When rhombohedral La2NP (#166) ((0001)-plane biaxial strain: -1.5%) is calculated with GGA-PBE, the volume per atom is 22.4 Å³ per atom.

We ran PET-OMAD-S (machine-learned potential) on rhombohedral Ag2SeP (#166) (at 7.5 GPa) (remark: doubtful: it relaxed to a cell whose proportions differ from the given one's by over 8%) and found that its volume per atom is 17.1 Å³ per atom.

We ran GGA-PBEsol on tetragonal Sr2ScNbO6 (#123) and found that its volume per atom is 13.2 Å³ per atom.

When LaInGa (P-6m2) is calculated with PET-OMat-S (machine-learned potential), the volume per atom is 27.0 Å³ per atom.

When tetragonal MoW2N3 (#139) is calculated with CHGNet 0.3.0 (machine-learned potential), the volume per atom is 10.6 Å³ per atom.

When tetragonal HfVO4 (#119) (initial structure: F222) is calculated with LDA, the volume per atom is 11.9 Å³ per atom.

When ZrSnGeSi3N8 (R3m) (+1.2% uniaxial strain along [0001]) is calculated with r²SCAN, the volume per atom is 10.4 Å³ per atom.

When rhombohedral PbCdSe2 (#166) ((0001)-plane biaxial strain: -1.5%) is calculated with SevenNet-0 (machine-learned potential), the volume per atom is 26.3 Å³ per atom.

We ran GGA-PBEsol on cubic Sr2HfPbO6 (#225) (at 1.5 GPa) and found that its volume per atom is 14.2 Å³ per atom.

When orthorhombic In2B2AsSb3 (#44) (at 0.5 GPa) is calculated with GGA-PBE, the volume per atom is 23.6 Å³ per atom.

In the lab, unstrained MgO (Fm-3m) shows a volume of 9.35 Å³/atom (300 K, diffraction). We ran r²SCAN on MgO (Fm-3m) (+2% biaxial strain in the (001) plane) and found that its volume per atom is 9.5 Å³ per atom.

We ran CHGNet 0.3.0 (machine-learned potential) on orthorhombic NbMoO5 (#38) ((001)-plane biaxial strain: -0.75%) and found that its volume per atom is 14.0 Å³ per atom.

Measurements on unstrained Li3AlH6 (R-3) find a volume of 8.94 Å³/atom (diffraction). When Li3AlH6 (R-3) (+1% uniaxial strain along [0001]) is calculated with GGA-PBEsol, the volume per atom is 8.6 Å³ per atom.

We ran SevenNet-l3i5 (machine-learned potential) on tetragonal Rb2ScAgCl6 (#123) (under uniaxial strain of +1% in the [110] direction) and found that its volume per atom is 29.3 Å³ per atom.

When SrCu2O2 (I41/amd) is calculated with GGA-PBE, the volume per atom is 15.2 Å³ per atom.

As measured, RbVBr3 (P63/mmc) has a volume of 29.85 Å³/atom (diffraction). We ran PET-OMat-S (machine-learned potential) on hexagonal RbVBr3 (#194) and found that its volume per atom is 32.5 Å³ per atom.

When orthorhombic PtNiGeSi (#31) is calculated with SevenNet-0 (machine-learned potential), the volume per atom is 14.5 Å³ per atom.

We ran LDA on CuPN2 (I-42d) and found that its volume per atom is 9.3 Å³ per atom.

We ran MACE-MPA-0 (machine-learned potential) on orthorhombic Sc3Al2GaN6 (#25) and found that its volume per atom is 10.3 Å³ per atom.

When Sr2HfSnO6 (I4/m) (-1% uniaxial strain along [110]) is calculated with SevenNet-l3i5 (machine-learned potential), the volume per atom is 13.8 Å³ per atom.

We ran RPBE on rhombohedral KNaI2 (#166) ((0001)-plane biaxial strain: -1.5%) and found that its volume per atom is 43.2 Å³ per atom.

We ran PET-MAD-S 1.6 (machine-learned potential) on cubic YAg4In (#216) ((001)-plane biaxial strain: -1.5%) and found that its volume per atom is 19.8 Å³ per atom.

When trigonal LaYO3 (#156) (at 5 GPa) is calculated with GGA-PBE, the volume per atom is 14.7 Å³ per atom.

We ran GGA-PBE on Ga8P3As2Sb3 (Pm) (-1.2% biaxial strain in the (100) plane) and found that its volume per atom is 24.4 Å³ per atom.

We ran vdW-DF-cx on trigonal Ti3W3Al2C4 (#156) and found that its volume per atom is 12.2 Å³ per atom.

We ran PET-OMat-S (machine-learned potential) on SnCSi2O8 (P3m1) (at 3 GPa) and found that its volume per atom is 17.4 Å³ per atom.

When monoclinic Sc3Al2BN6 (#12) is calculated with GGA-PBEsol, the volume per atom is 10.4 Å³ per atom.

When hexagonal CdSc2SnO6 (#187) (at 6 GPa) is calculated with r2SCAN+D3(BJ)-ATM, the volume per atom is 12.6 Å³ per atom.

When tetragonal MgLa6Si (#123) is calculated with PET-OMAD-S (machine-learned potential), the volume per atom is 29.5 Å³ per atom.

We ran MACE-MPA-0 (machine-learned potential) on PdCo5GeSi5 (Pmm2) and found that its volume per atom is 11.9 Å³ per atom.

When Ta2O5 (Pmmm) is measured, the volume is 12.73 Å³/atom (diffraction). When Ta2O5 (Cmmm) (started as P2/m) is calculated with RPBE, the volume per atom is 14.4 Å³ per atom.

When ZrTi3S8 (P-4m2) is calculated with GFN1-xTB (tight binding) (remark: doubtful: it relaxed to a cell whose proportions differ from the given one's by over 8%), the volume per atom is 20.9 Å³ per atom.